hexagonal HfNb$_2$Mo$_3$N$_6$ (space group P$\bar{6}$m2) (P-6m2 order with 33% unlike pairs) was studied in PET-OMAD-S (machine-learned potential), where its V/N equals 10.2 Å³/atom.

SnGeSi6O16 (space group C2) was studied in PET-OMat-S (machine-learned potential), where its V/N equals 16.0 Å³/atom.

Within PET-MAD-S 1.6 (machine-learned potential), rhombohedral MgZn$_4$S$_4$Se (space group R3m) (+2.4% biaxial strain in the (0001) plane) is found to have a V/N of 21.5 Å³/atom.

Within PET-OMAD-S (machine-learned potential), trigonal ordered Mg$_{0.5}$Zn$_{0.5}$O (space group P3m1) (+2% biaxial strain in the (0001) plane) is found to have a V/N of 12.0 Å³/atom.

Within rev-vdW-DF2, trigonal Zr$_2$PtS$_2$Se$_4$ (space group P3m1) is found to have a V/N of 22.8 Å³/atom.

Within PBE+D3(BJ), hexagonal ZnGeN$_2$ (space group P$\bar{6}$m2) (at 0.5 GPa) is found to have a V/N of 12.6 Å³/atom. Experimentally, ZnGeN2 (Pna21) at ambient pressure has a volume of 11.40 Å³/atom (diffraction).

monoclinic CdSn$_2$Se$_2$Te (space group C2/c) (C2 order with 56% unlike pairs) was studied in rev-vdW-DF2, where its V/N equals 28.8 Å³/atom.

Within LDA, Pb4S3Se (space group Cmmm) (-3% biaxial strain in the (001) plane) is found to have a V/N of 24.2 Å³/atom.

orthorhombic NiPtGeSi (space group Pmn2$_1$) was studied in r2SCAN, where its V/N equals 14.3 Å³/atom.

Within CHGNet 0.3.0 (machine-learned potential), ErNi₂Si₂ (space group I4/mmm, no. 139) (ε_biax = -1.5% in the (100) plane) is found to have a V/N of 14.6 Å³/atom. Experiment gives unstrained ErNi2Si2 (I4/mmm) a volume of 14.84 Å³/atom (295 K, diffraction).

Within PET-MAD-S 1.6 (machine-learned potential), Li8HfO6 (space group R-3) (at 9 GPa) is found to have a V/N of 8.1 Å³/atom.

Within GFN1-xTB (tight binding), B1 InP is found to have a V/N of 20.1 Å³/atom. In the lab, InP (F-43m) shows a volume of 25.27 Å³/atom (diffraction).